| compound | space group | system | method | remark | result | experiment |
|---|---|---|---|---|---|---|
| delta-GaSe | - | uniaxial strain ∥ [1-100]: -2.4% | HSE06+D3 | - | a 3.699 Å; cell length c 33.00 Å; crystallographic density D<sub>x</sub> 4.979 g cm⁻³; mean nearest-neighbour distance 2.437 Å; minimum first-shell distance around Se 2.437 Å; largest Se–ligand distance in the first coordination shell 2.454 Å | unstrained GaSe (hexagonal, c = 32.0 A polytype, P63mc): a = 3.755, c = 31.99 Å; unstrained GaSe (phase not stated): density 5.03 g/cm³ (298 K) |
| Zr2Sn | P4/nmm | - | hybrid DFT (HSE06) | - | density of states within about 0.2 eV of the Fermi energy 0.579 states/eV per atom | - |
| monoclinic Co<sub>7</sub>Cr<sub>3</sub> | C2/m, no. 12 | - | hybrid DFT (HSE06) | - | calculated band gap E<sub>g</sub> 0.00 eV | - |
| CsCl-type AlPd | - | - | DFT (PBEsol) | - | density of states within about 0.2 eV of the Fermi energy 0.315 states/eV per atom; mean Fermi speed 10.48 10⁵ m/s | - |
| orthorhombic Pd<sub>2</sub>FeSe<sub>2</sub> | Ibam, no. 72 | - | DFT (r2SCAN) | doubtful | mean atomic volume 16.7 Å^3/atom | - |
| CaAgS2 | P4/mmm | - | BLYP | doubtful: it includes the strain energy of another functional's geometry | E<sub>f</sub> -1.05 eV per atom | - |
| hexagonal Pb<sub>3</sub>Au<sub>2</sub> | P6<sub>3</sub>/mmc, no. 194 | ε<sub>biax</sub> = -0.5% in the (0001) plane | vdW-DF | - | mean atomic volume 29.9 Å^3/atom | - |
| tetragonal InPt<sub>2</sub>Ti<sub>2</sub>Sb | I-42d, no. 122 | ε<sub>biax</sub> = +2.4% in the (001) plane | PBEsol+DMFT | - | calculated band gap E<sub>g</sub> 0.62 eV | - |
| MnSO4 | Cmcm | - | DFT (r2SCAN) | - | largest on-site spin moment 4.204 μ_B | ordered moment 4.8 μB (for Mn, at 4.2 K, by neutron diffraction, on a polycrystal) |
| PbGe3O8 | C2/m | +0.8% uniaxial strain along [010] | SCAN | - | effective mass of electrons 0.17 m0 | - |
| CaMg2CdTe3Se | Fmm2 | - | PET-OMat-S (machine-learned potential) | - | E − E(Immm ordering) 18.24 meV atom⁻¹ | - |
| monoclinic NiCuO<sub>2</sub> | C2/m, no. 12 | ferromagnetic alignment | hybrid DFT (HSE06) | doubtful | calculated band gap E<sub>g</sub> 1.83 eV | NiCuO2 (phase not stated): band gap 2.4 eV (sol-gel film, grain size 115 nm) |
| brookite (TiO<sub>2</sub>) | - | uniaxial strain ∥ [100]: +0.75% | DFT (r2SCAN) | - | reciprocal of the direction-averaged inverse hole effective mass 1.533 m0; E<sub>strained</sub> − E<sub>unstrained</sub> 0.336 meV atom⁻¹; uniaxial stress σ (positive in tension) 1.517 GPa | unstrained TiO2 (anatase, I41/amd): hole mass 0.8 m_e |
| trigonal PbGe<sub>2</sub>Se<sub>2</sub>Te | P3m1, no. 156 | - | hybrid DFT (HSE06) | doubtful: it includes the strain energy of another functional's geometry | E<sub>f</sub> -0.24 eV per atom | - |
| orthorhombic Pt<sub>3</sub>Ti<sub>2</sub> | Cmcm, no. 63 | - | PET-MAD-S 1.6 (machine-learned potential) | - | incompressibility 171 GPa | - |
| C13H10N4O5 | C2 | +1.5% biaxial strain in the (010) plane | HISS | - | calculated band gap E<sub>g</sub> 3.37 eV | - |